Calculated properties

Compound, Symmetry, Case, Theory, Remark, Result, experiment
Mo4InC2As, "P-6m2, No. 187", cell parameters taken from V4InC2As, PBEsol, -, phonon-limited resistivity at 300 K 38 μΩ cm, -
Ba2SnSbO6, "Fm-3m, No. 225", -, HSE06, -, calculated band gap 0.0 eV, -
Ru2CO, "R3m, No. 160", -, PET-OMAD-S (machine-learned potential), -, volume 10 Å³/atom, -
ordered PbHf0.5Zr0.5O3, "P1, No. 1", at 1.5 gigapascals, PBEsol, -, lowest optical phonon at the zone centre (negative if imaginary) 23.29 cm⁻¹, -
GaSb3Se3Te3, "Pm, No. 6", -, r2SCAN+rVV10, without LO-TO splitting, highest zone-center phonon frequency 213 cm-1, -
KMgRhH6, "F-43m, No. 216", -, r²SCAN, doubtful: two programs disagree under PBEsol, hole mass (harmonic mean over directions) 2.326 m_e, -
Cu2HgZrSe2Te2, "Fmm2, No. 42", -, r²SCAN, -, lattice constant a 8.451 Å; lattice constant b 8.598 Å; lattice constant c 12.01 Å; density 6.331 g/cm³; mean distance to the nearest neighbour 2.528 Å; shortest distance from Se to its first shell of neighbours 2.431 Å, -
BaPt2As2, I4/mmm, -, AM05, -, volume 21 Å³/atom, -
KNa2TlCl4, "P2/m, No. 10", -, HSE06+BSE, -, binding energy of the lowest direct exciton 1.000 eV; energy of the lowest bright exciton 3.882 eV; refractive index at 589 nm with excitons 1.980, -
ZrCuGa, "P-6m2, No. 187", -, SevenNet-0 (machine-learned potential), doubtful: it relaxed to a cell whose proportions differ from the given one's by over 8%, bulk modulus 123 GPa, -
ordered In0.8Al0.2As0.4Sb0.6, "Imm2, No. 44", -, PET-OMAD-S (machine-learned potential), -, volume 31 Å³/atom, -
SrPt4Ag, F-43m, on the lattice of CaPt4Ag, PBEsol, -, electron-phonon coupling constant λ 0.361; electrons' mean free path at 300 K 6.475 nm, -
FeNi7, "Fm-3m, No. 225", -, LDA, -, volume 10 Å³/atom, -
KRhO2, P63/mmc, -, PET-OMAD-S (machine-learned potential), -, lowest optical phonon at the zone centre (negative if imaginary) 67.08 cm⁻¹; mean lattice thermal conductivity at 300 K 32.60 W/(m K); lattice thermal conductivity across the c axis at 300 K 45.20 W/(m K); lattice thermal conductivity along the c axis at 300 K 7.402 W/(m K); mean lattice thermal conductivity at 300 K with a single isotope of each element 33.29 W/(m K), -
ZnY2O4, "Cmcm, No. 63", -, PBEsol, -, calculated smallest direct gap 2.868 eV, -
L10 iron platinum, "P4/mmm, No. 123", at 3 gigapascals, SCAN, -, density of states within about 0.2 eV of the Fermi level 0.574 states/eV per atom; mean Fermi velocity 5.751 10⁵ m/s; spin polarisation near the Fermi level -51.79 %; largest spin moment on one atom 3.225 μB, "FePt (P4/mmm): ordered moment = 2.8 μB (for Fe, by neutron diffraction, on a bulk sample)"